DFT results

NNbO [I4_1md]; PET-OMAD-S (machine-learned potential); V/N: 13.0 Å3/atom; vs experiment: NNbO (P21/c): volume = 10.65 Å³/atom (diffraction)
Li2NaSb [Fm-3m]; DFT-PBEsol; V/N: 19.4 Å3/atom
CoRhSi4 [I422]; vdW-DF3-opt1; V/N: 13.2 Å3/atom
Ag3AuSeTe [R3], biaxial ε∥ = +0.8%, (0001) plane; revTPSS; V/N: 23.4 Å3/atom
Ba4SnSiS8 [Pm]; PET-OMat-S (machine-learned potential); V/N: 29.6 Å3/atom
BaCuSrZn [R3m]; DFT-r2SCAN; V/N: 35.3 Å3/atom
Ge3Si2Sn [I-4m2], +2% strain applied along the [001] axis; DFT-r2SCAN; V/N: 23.8 Å3/atom
CGaMg3 [Pm-3m]; DFT-HSE06; V/N: 17.0 Å3/atom
GeIn4S2SiTe4 [Amm2]; DFT-PBEsol; V/N: 25.4 Å3/atom
Ag4Ru [R-3m]; HISS (remark: doubtful); V/N: 17.1 Å3/atom
Nb2Ru [P-3m1], under an applied pressure of 8 GPa; MS0; V/N: 15.7 Å3/atom
Ag2Al3La [P6/mmm]; HSE12s; V/N: 20.0 Å3/atom
Al2AsIn2N2P [Pmm2], biaxial ε∥ = +1%, (100) plane; MACE-MPA-0 (machine-learned potential) (remark: doubtful: it relaxed to a cell whose proportions differ from the given one's by over 8%); V/N: 17.7 Å3/atom
ordered BaGe1.5Si0.5 [P-6m2]; DFT-PBEsol; V/N: 26.6 Å3/atom
AuGeSc [F-43m]; PET-OMAD-S (machine-learned potential); V/N: 19.8 Å3/atom; vs experiment: AuGeSc (P63mc): volume = 18.34 Å³/atom (diffraction)
MnTa2Ti3 [R-3m]; DFT-HSE06; V/N: 15.9 Å3/atom
As2In4PSb [I-4]; sX-LDA; V/N: 28.4 Å3/atom
CdSeTe2Zn2 [Imm2]; DFT-r2SCAN; V/N: 28.6 Å3/atom
NiPtSe4 [C2/m]; r2SCAN+D3(BJ); V/N: 19.3 Å3/atom
Cd6S3Se2Te [P31m]; DFT-PBEsol; V/N: 27.3 Å3/atom
ordered Mg0.5Cd0.5S [P3m1]; DFT-r2SCAN; V/N: 24.0 Å3/atom
AlCu [P6/mmm], +2.4% strain applied along the [1-100] axis; EAM (force field); V/N: 14.9 Å3/atom; vs experiment: unstrained AlCu (C2/m): volume = 14.03 Å³/atom (diffraction)
ReS3SeSn [P3m1]; rVV10; V/N: 21.5 Å3/atom
S5Se3TiZr3 [P3m1]; rVV10; V/N: 23.6 Å3/atom
Al6AsPS4 [C2/m]; DFT-PBEsol; V/N: 16.8 Å3/atom
Na2Li2TiO4 [C2/m]; DFT-r2SCAN; V/N: 10.9 Å3/atom
Rb2AlGaSiGe [Cm]; DFT-r2SCAN; V/N: 30.1 Å3/atom
CuORb [I4/mmm]; DFT-r2SCAN; V/N: 21.8 Å3/atom; vs experiment: volume = 22.04 Å³/atom (diffraction)
Al2AsIn2P2Sb [P1]; DFT-HSE06; V/N: 25.5 Å3/atom
antifluorite magnesium silicide, under an applied pressure of 3 GPa; SG4; V/N: 20.0 Å3/atom; vs experiment: Mg2Si (Fm-3m) at ambient pressure: volume = 21.22 Å³/atom (diffraction)
CdF6ScTl [P312]; DFT (LDA) (remark: doubtful: it relaxed to a cell whose proportions differ from the given one's by over 8%); V/N: 16.9 Å3/atom
Ba3Cu4Sb4Sr [C2/m]; DFT-HSE06; V/N: 28.7 Å3/atom